Calculated properties

We ran MS0 on Ti2MgC (space group R-3m, No. 166) and found that its density of states N(E) averaged over approximately EF ± 0.2 eV is 0.522 states/eV per atom and its mean Fermi speed is 3.029 10⁵ m/s.

We ran r2SCAN on W4MgCa3O16 (space group C2, No. 5) (remark: doubtful) and found that its average electron effective mass is 3.52 m_0.

We ran PBEsol+DMFT on TiVO4 (space group Pmc21) (on the lattice of NbVO4) and found that its calculated band gap Eg is 0.34 eV.

We ran vdW-DF-cx on MoSrS4 (space group I41/amd, No. 141) ((001) in-plane biaxial strain of +4.5%) and found that its average electron effective mass is 0.62 m_0.

When Cr4Ta5 (space group I4/mmm, No. 139) is calculated with SOGGA, the density of states N(E) averaged over approximately EF ± 0.2 eV is 0.883 states/eV per atom.

We ran r²SCAN+D3(BJ) on SbSe (space group Imm2, No. 44) ((010) in-plane biaxial strain of -3%) and found that its unit-cell edge length a is 3.807 angstrom, its unit-cell edge length b is 14.42 angstrom, its lattice parameter c is 4.020 angstrom, its mass per unit volume is 6.042 g cm⁻³, its mean nearest-neighbour distance is 2.664 angstrom and its minimum distance from Sb to its nearest neighbors is 2.664 angstrom.

When Al3NAs2 (space group P3m1, No. 156) is calculated with r2SCAN, the volume is 18.3 Å^3/atom.

When C4H9As7 (space group P21/m, No. 11) is calculated with rVV10, the volume is 15.8 Å^3/atom.

When GaLiS2 (Pna21) is measured, the volume is 20.01 Å³/atom (diffraction). When GaLiS2 (space group I-42d, No. 122) is calculated with r2SCAN, the volume is 20.2 Å^3/atom.

We ran r2SCAN on HfNb2Si2C5 (space group R3m) (-1.5% biaxial strain in the (0001) plane) and found that its density of states N(E) averaged over approximately EF ± 0.2 eV is 0.358 states/eV per atom, its energy relative to the unstrained structure is 7.197 meV per atom and its ⟨σ∥⟩ (tension positive) is -5.929 GPa.

When CuAg5Sn2 (space group Pm) (-1% uniaxial strain along [001]) is calculated with PET-OMat-S (machine-learned potential) (remark: doubtful: this method may have relaxed the cell to another structure than the given one), the energy relative to the unstrained structure is -0.154 meV per atom and the uniaxial normal stress (compression negative) is -0.044 GPa.

We ran LDA on Cr3Se4 (space group R-3, No. 148) and found that its calculated band gap Eg is 0.00 eV.

We ran PBEsol on MgZnSiAl2 (space group I4mm) and found that its volume is 17.6 Å^3/atom.

We ran PBEsol on ZnHgMg2Se3S (space group Cm, No. 8) (at 4.5 GPa) and found that its volume is 23.2 Å^3/atom.

When TiW2Mo4Al (space group R3m) (+1% uniaxial strain along [0001]) is calculated with PBEsol, the volume is 15.3 Å^3/atom.

We ran MACE-MPA-0 (machine-learned potential) on Mn5Te4 (space group I4/m, No. 87) and found that its elastic stiffness c44 is 30.35 GPa and its Voigt-Reuss-Hill Poisson ratio ν_VRH is 0.209.